Simulation summary

Li2CoSiO4 (Pmn21)
functional: r²SCAN+U
average volume per atom: 10.1 Å³/atom

rocksalt SrO (Fm-3m, cubic)
functional: DFT (PBEsol)
average volume per atom: 16.8 Å³/atom
measured: volume 17.19 Å³/atom (298 K, diffraction)

MoSi2O6 (C2/c, monoclinic)
functional: r²SCAN+U
average volume per atom: 12.3 Å³/atom

WMo2C2O2 (R-3m, rhombohedral)
functional: DFT (r2SCAN)
average volume per atom: 11.0 Å³/atom

BaTi10Tc8Ge2 (P4/nmm, tetragonal)
functional: DFT (r2SCAN)
average volume per atom: 17.6 Å³/atom

Cd(NH3)2F2 (C2/m)
functional: r²SCAN+D4
average volume per atom: 8.1 Å³/atom

BaMgTaN3 (Cmcm, orthorhombic)
functional: DFT (r2SCAN)
average volume per atom: 14.7 Å³/atom

CaMg15SnSi7O32 (Cm, monoclinic)
functional: r²SCAN0
average volume per atom: 9.7 Å³/atom

Pd8CuAg5Hg2 (C2/m, monoclinic)
functional: DFT (r2SCAN)
average volume per atom: 16.0 Å³/atom

Ni3GeSe2 (P63/mmc, hexagonal)
functional: DFT (r2SCAN)
average volume per atom: 16.6 Å³/atom

CsSr5N10 (Cmme)
functional: r²SCAN+rVV10
average volume per atom: 18.7 Å³/atom

α-SnS
functional: r²SCAN+rVV10
average volume per atom: 24.8 Å³/atom
measured: volume 24.19 Å³/atom (diffraction)

Ti7F27 (P1, triclinic)
functional: r²SCAN+U+rVV10
average volume per atom: 15.3 Å³/atom

Bi10Ge4O23 (P1)
functional: DFT (r2SCAN)
average volume per atom: 15.4 Å³/atom

NaSr2AsO4 (Pmn21, orthorhombic)
functional: hybrid DFT (HSE06)
average volume per atom: 15.7 Å³/atom

CsTaW8Se6S12 (P63/mmc, hexagonal)
functional: r²SCAN+rVV10
average volume per atom: 25.8 Å³/atom

Mg8Si7PoF48 (R-3, rhombohedral)
functional: hybrid DFT (HSE06)
average volume per atom: 12.3 Å³/atom

TiSb12O20 (I23, cubic)
functional: DFT (r2SCAN)
average volume per atom: 15.1 Å³/atom

BiAuO3 (Pnma)
functional: HSE06+D3
average volume per atom: 14.2 Å³/atom

KZnF3 (P63/mmc, hexagonal)
functional: DFT (r2SCAN)
average volume per atom: 13.7 Å³/atom
measured: KZnF3 (Pm-3m): volume 13.29 Å³/atom (diffraction)

Zn3AsTe2 (Cmc21)
functional: DFT (r2SCAN)
average volume per atom: 26.1 Å³/atom

ZrNb4O8 (P-6m2, hexagonal)
functional: DFT (r2SCAN)
average volume per atom: 12.3 Å³/atom

MnFe2GaO6 (P-1)
functional: r²SCAN+U
average volume per atom: 10.1 Å³/atom

AgPbRu2O7 (Imma, orthorhombic)
functional: DFT (r2SCAN)
average volume per atom: 12.0 Å³/atom

TiVP4 (Cm, monoclinic)
functional: DFT (r2SCAN)
average volume per atom: 14.5 Å³/atom

Cu2HgGeTe2Se2 (C2)
functional: r²SCAN+rVV10
average volume per atom: 25.4 Å³/atom

K5Bi4InTeS9 (R3m, rhombohedral)
functional: r²SCAN+rVV10
average volume per atom: 27.1 Å³/atom

NaHf2N3 (P-3m1, trigonal)
functional: DFT (r2SCAN)
average volume per atom: 12.6 Å³/atom

Y3Cu3Sb4 (I-43d)
functional: DFT (r2SCAN)
average volume per atom: 22.0 Å³/atom

Cu16CdZn7Si7PoTe32 (P-42m)
functional: HSEsol
average volume per atom: 26.6 Å³/atom

Ti2Mo2N5 (C2/m, monoclinic), without spin polarization
functional: DFT (r2SCAN)
average volume per atom: 10.2 Å³/atom

Ba4Be3SiO6N2 (C2/m, monoclinic)
functional: r²SCAN+rVV10
average volume per atom: 13.6 Å³/atom